Computed values

* F₃Sc (No. 227), ISPIN = 1: r2SCAN atomic volume 20.1 Å³/atom [experiment: F3Sc (Pm-3m): volume 16.15 Å³/atom (300 K, diffraction)]
* O₆P₂Pb (No. 162): HSEsol atomic volume 10.8 Å³/atom [experiment: O6P2Pb (P21/c): volume 13.91 Å³/atom (diffraction)]
* B₃H₂NO₄ (No. 1): HSE06 atomic volume 6.2 Å³/atom
* Tl2MoSiF6 (Fm-3m): r²SCAN+U atomic volume 18.2 Å³/atom
* HNi₃Si (No. 127): r2SCAN atomic volume 8.9 Å³/atom
* MgWNi6 (P4/mmm): r2SCAN atomic volume 11.6 Å³/atom
* alpha-MnSe (No. 225): r²SCAN+rVV10 atomic volume 19.6 Å³/atom [experiment: volume 20.66 Å³/atom (diffraction)]
* Ag₂CsNbS₄ (No. 121): r²SCAN+rVV10 atomic volume 25.9 Å³/atom
* InS (No. 58): PBE atomic volume 26.1 Å³/atom [experiment: volume 23.29 Å³/atom (diffraction)]
* GdRh5Cd3B (P2/m): r2SCAN atomic volume 15.8 Å³/atom
* Au₄Mg₅Sc (No. 166), ISPIN = 1: r2SCAN atomic volume 18.5 Å³/atom
* CoIKO₆ (No. 20): r²SCAN+U atomic volume 14.4 Å³/atom
* KO₅ScV₃ (No. 160): r²SCAN+U atomic volume 11.4 Å³/atom
* Ca₂IrZn₃ (No. 166): r²SCAN+rVV10 atomic volume 18.1 Å³/atom
* AsNiP (No. 10): r2SCAN atomic volume 15.0 Å³/atom
* BiF₆Rb (No. 148): HSE06 atomic volume 27.6 Å³/atom